{"compound": "Cu3O4", "space_group": "P21/c", "method": "the learned potential PET-MAD, at its own relaxed structure and not DFT's", "volume in a learned potential, at its own relaxed structure [Å³ per atom]": 10.11, "formation energy in a learned potential, at its own relaxed structures [eV per atom]": -0.686, "energy above rivals in a learned potential, at its own relaxed structures [meV per atom]": -67}
{"compound": "CrRuNbSe6", "space_group": "Pca21", "method": "the learned potential PET-OMATPES, at its own relaxed structure and not DFT's", "volume in a learned potential, at its own relaxed structure [Å³ per atom]": 19.63, "formation energy in a learned potential, at its own relaxed structures [eV per atom]": -0.584, "energy above rivals in a learned potential, at its own relaxed structures [meV per atom]": 183}
{"compound": "SrGeN2", "space_group": "Cmcm", "method": "the learned potential PET-MAD, at its own relaxed structure and not DFT's", "volume in a learned potential, at its own relaxed structure [Å³ per atom]": 13.82, "formation energy in a learned potential, at its own relaxed structures [eV per atom]": -0.660, "energy above rivals in a learned potential, at its own relaxed structures [meV per atom]": 83}
{"compound": "ZnSc2O4 spinel", "method": "the learned potential PET-MAD, at its own relaxed structure and not DFT's", "volume in a learned potential, at its own relaxed structure [Å³ per atom]": 11.84, "formation energy in a learned potential, at its own relaxed structures [eV per atom]": -3.213, "energy above rivals in a learned potential, at its own relaxed structures [meV per atom]": 31}
{"compound": "magnesium germanium phosphide", "space_group": "P-3m1", "method": "the learned potential PET-MAD, at its own relaxed structure and not DFT's", "volume in a learned potential, at its own relaxed structure [Å³ per atom]": 22.34, "formation energy in a learned potential, at its own relaxed structures [eV per atom]": -0.143, "energy above rivals in a learned potential, at its own relaxed structures [meV per atom]": 258}
{"compound": "TaRh3Ge3", "space_group": "Pnma", "method": "the learned potential PET-MAD, at its own relaxed structure and not DFT's", "volume in a learned potential, at its own relaxed structure [Å³ per atom]": 15.81, "formation energy in a learned potential, at its own relaxed structures [eV per atom]": -0.369, "energy above rivals in a learned potential, at its own relaxed structures [meV per atom]": 207}
{"compound": "YAu4P2F", "space_group": "C2/m", "method": "the learned potential PET-MAD, at its own relaxed structure and not DFT's", "volume in a learned potential, at its own relaxed structure [Å³ per atom]": 20.49, "formation energy in a learned potential, at its own relaxed structures [eV per atom]": -0.957, "energy above rivals in a learned potential, at its own relaxed structures [meV per atom]": 161}
{"compound": "Ba2Y2S5", "space_group": "Cmc21", "method": "the learned potential PET-MAD, at its own relaxed structure and not DFT's", "volume in a learned potential, at its own relaxed structure [Å³ per atom]": 29.53, "formation energy in a learned potential, at its own relaxed structures [eV per atom]": -2.349, "energy above rivals in a learned potential, at its own relaxed structures [meV per atom]": 149}
{"compound": "Sc2SnS4", "space_group": "C2/m", "method": "the learned potential PET-MAD, at its own relaxed structure and not DFT's", "volume in a learned potential, at its own relaxed structure [Å³ per atom]": 23.48, "formation energy in a learned potential, at its own relaxed structures [eV per atom]": -1.687, "energy above rivals in a learned potential, at its own relaxed structures [meV per atom]": 25}
{"compound": "SrLaMo", "space_group": "P-1", "method": "the learned potential PET-MAD, at its own relaxed structure and not DFT's", "volume in a learned potential, at its own relaxed structure [Å³ per atom]": 36.73, "formation energy in a learned potential, at its own relaxed structures [eV per atom]": 0.079, "energy above rivals in a learned potential, at its own relaxed structures [meV per atom]": 79}
{"compound": "NiTh5N4", "space_group": "Cmcm", "method": "the learned potential PET-OMATPES, at its own relaxed structure and not DFT's", "volume in a learned potential, at its own relaxed structure [Å³ per atom]": 18.07, "formation energy in a learned potential, at its own relaxed structures [eV per atom]": -1.445, "energy above rivals in a learned potential, at its own relaxed structures [meV per atom]": 26}
{"compound": "scandium(III) telluride", "space_group": "Immm", "method": "the learned potential PET-MAD, at its own relaxed structure and not DFT's", "volume in a learned potential, at its own relaxed structure [Å³ per atom]": 30.67, "formation energy in a learned potential, at its own relaxed structures [eV per atom]": -1.418, "energy above rivals in a learned potential, at its own relaxed structures [meV per atom]": 42, "expt.": "Sc2Te3 (Fddd): volume = 29.41 Å³/atom (298 K, diffraction)"}
{"compound": "BaZrP", "space_group": "P4/nmm", "method": "the learned potential PET-MAD, at its own relaxed structure and not DFT's", "volume in a learned potential, at its own relaxed structure [Å³ per atom]": 31.51, "formation energy in a learned potential, at its own relaxed structures [eV per atom]": -1.084, "energy above rivals in a learned potential, at its own relaxed structures [meV per atom]": 71}
{"compound": "In10B11", "space_group": "Cm", "method": "the learned potential PET-MAD, at its own relaxed structure and not DFT's", "volume in a learned potential, at its own relaxed structure [Å³ per atom]": 17.77, "formation energy in a learned potential, at its own relaxed structures [eV per atom]": 0.178, "energy above rivals in a learned potential, at its own relaxed structures [meV per atom]": 178}
{"compound": "BaCaPd2O5", "space_group": "P-1", "method": "the learned potential PET-MAD, at its own relaxed structure and not DFT's", "volume in a learned potential, at its own relaxed structure [Å³ per atom]": 15.59, "formation energy in a learned potential, at its own relaxed structures [eV per atom]": -1.724, "energy above rivals in a learned potential, at its own relaxed structures [meV per atom]": 87}
{"compound": "barium tellurite", "space_group": "Cm", "method": "the learned potential PET-MAD, at its own relaxed structure and not DFT's", "volume in a learned potential, at its own relaxed structure [Å³ per atom]": 18.21, "formation energy in a learned potential, at its own relaxed structures [eV per atom]": -1.984, "energy above rivals in a learned potential, at its own relaxed structures [meV per atom]": 104, "expt.": "BaTeO3 (P21/m): volume = 18.76 Å³/atom (diffraction)"}
{"compound": "aluminum selenide", "space_group": "P21/m", "method": "the learned potential PET-MAD, at its own relaxed structure and not DFT's", "volume in a learned potential, at its own relaxed structure [Å³ per atom]": 23.44, "formation energy in a learned potential, at its own relaxed structures [eV per atom]": -0.991, "energy above rivals in a learned potential, at its own relaxed structures [meV per atom]": 24, "expt.": "Al2Se3 (Cc): volume = 24.63 Å³/atom (diffraction); Al2Se3 (phase not stated): formation enthalpy = -135 kcal/mol (298 K)"}
{"compound": "TiMo4Ga2", "space_group": "R-3m", "method": "the learned potential PET-OMATPES, at its own relaxed structure and not DFT's", "volume in a learned potential, at its own relaxed structure [Å³ per atom]": 15.33, "formation energy in a learned potential, at its own relaxed structures [eV per atom]": 0.035, "energy above rivals in a learned potential, at its own relaxed structures [meV per atom]": 307}
{"compound": "In2Mo3O8", "space_group": "P63mc", "method": "the learned potential PET-MAD, at its own relaxed structure and not DFT's", "volume in a learned potential, at its own relaxed structure [Å³ per atom]": 12.03, "formation energy in a learned potential, at its own relaxed structures [eV per atom]": -1.905, "energy above rivals in a learned potential, at its own relaxed structures [meV per atom]": 32}
{"compound": "Bi2RuO6", "space_group": "Pca21", "method": "the learned potential PET-MAD, at its own relaxed structure and not DFT's", "volume in a learned potential, at its own relaxed structure [Å³ per atom]": 12.80, "formation energy in a learned potential, at its own relaxed structures [eV per atom]": -1.141, "energy above rivals in a learned potential, at its own relaxed structures [meV per atom]": 9}
{"compound": "hafnium tetrafluoride", "space_group": "I4/mmm", "method": "the learned potential PET-MAD, at its own relaxed structure and not DFT's", "volume in a learned potential, at its own relaxed structure [Å³ per atom]": 13.27, "formation energy in a learned potential, at its own relaxed structures [eV per atom]": -3.945, "energy above rivals in a learned potential, at its own relaxed structures [meV per atom]": 138, "expt.": "HfF4 (C2/c): volume = 11.89 Å³/atom (diffraction); HfF4 (monoclinic, C2/c): formation enthalpy = -461.4 kcal/mol (298 K)"}
{"compound": "SrTi2H6", "space_group": "P4/mmm", "method": "the learned potential PET-MAD, at its own relaxed structure and not DFT's", "volume in a learned potential, at its own relaxed structure [Å³ per atom]": 11.02, "formation energy in a learned potential, at its own relaxed structures [eV per atom]": -0.187, "energy above rivals in a learned potential, at its own relaxed structures [meV per atom]": 407}
{"compound": "RhVS3", "space_group": "P63/m", "method": "the learned potential PET-OMATPES, at its own relaxed structure and not DFT's", "volume in a learned potential, at its own relaxed structure [Å³ per atom]": 17.36, "formation energy in a learned potential, at its own relaxed structures [eV per atom]": -0.797, "energy above rivals in a learned potential, at its own relaxed structures [meV per atom]": 103}
{"compound": "La2BN3", "space_group": "P21", "method": "the learned potential PET-MAD, at its own relaxed structure and not DFT's", "volume in a learned potential, at its own relaxed structure [Å³ per atom]": 14.57, "formation energy in a learned potential, at its own relaxed structures [eV per atom]": -1.508, "energy above rivals in a learned potential, at its own relaxed structures [meV per atom]": 78}
{"compound": "AuZn2", "space_group": "Pnma", "method": "the learned potential PET-MAD, at its own relaxed structure and not DFT's", "volume in a learned potential, at its own relaxed structure [Å³ per atom]": 15.37, "formation energy in a learned potential, at its own relaxed structures [eV per atom]": -0.210, "energy above rivals in a learned potential, at its own relaxed structures [meV per atom]": -3}
{"compound": "Ni2TiTe4", "space_group": "Imma", "method": "the learned potential PET-OMATPES, at its own relaxed structure and not DFT's", "volume in a learned potential, at its own relaxed structure [Å³ per atom]": 23.43, "formation energy in a learned potential, at its own relaxed structures [eV per atom]": -0.393, "energy above rivals in a learned potential, at its own relaxed structures [meV per atom]": 108}
{"compound": "Hf6Ge", "space_group": "I4/mcm", "method": "the learned potential PET-MAD, at its own relaxed structure and not DFT's", "volume in a learned potential, at its own relaxed structure [Å³ per atom]": 21.32, "formation energy in a learned potential, at its own relaxed structures [eV per atom]": -0.215, "energy above rivals in a learned potential, at its own relaxed structures [meV per atom]": 92}
{"compound": "MnSb2Se5", "space_group": "P21/m", "method": "the learned potential PET-OMATPES, at its own relaxed structure and not DFT's", "volume in a learned potential, at its own relaxed structure [Å³ per atom]": 27.34, "formation energy in a learned potential, at its own relaxed structures [eV per atom]": -0.423, "energy above rivals in a learned potential, at its own relaxed structures [meV per atom]": 37}
{"compound": "TaGa2Ge2", "space_group": "Pmma", "method": "the learned potential PET-MAD, at its own relaxed structure and not DFT's", "volume in a learned potential, at its own relaxed structure [Å³ per atom]": 18.63, "formation energy in a learned potential, at its own relaxed structures [eV per atom]": -0.050, "energy above rivals in a learned potential, at its own relaxed structures [meV per atom]": 130}
{"compound": "gallium", "space_group": "Imma", "method": "the learned potential PET-MAD, at its own relaxed structure and not DFT's", "volume in a learned potential, at its own relaxed structure [Å³ per atom]": 20.90, "formation energy in a learned potential, at its own relaxed structures [eV per atom]": 0.073, "energy above rivals in a learned potential, at its own relaxed structures [meV per atom]": 73, "expt.": "Ga (Cmcm): volume = 18.68 Å³/atom (257 K, diffraction)"}
{"compound": "Ga7O6", "space_group": "P2/m", "method": "the learned potential PET-MAD, at its own relaxed structure and not DFT's", "volume in a learned potential, at its own relaxed structure [Å³ per atom]": 12.92, "formation energy in a learned potential, at its own relaxed structures [eV per atom]": -1.442, "energy above rivals in a learned potential, at its own relaxed structures [meV per atom]": 169}
{"compound": "Be2GeO4", "space_group": "Pna21", "method": "the learned potential PET-MAD, at its own relaxed structure and not DFT's", "volume in a learned potential, at its own relaxed structure [Å³ per atom]": 9.22, "formation energy in a learned potential, at its own relaxed structures [eV per atom]": -2.452, "energy above rivals in a learned potential, at its own relaxed structures [meV per atom]": 51}